Cs5GeAs3 (Pnma): calculated and measured properties

Volume
- calculated, r2SCAN+rVV10: 38.42 Å³/atom
- calculated, DFT (r2SCAN): 40.05 Å³/atom
- calculated, hybrid DFT (HSE06): 40.84 Å³/atom
- expt.: 39.18 Å³/atom (diffraction)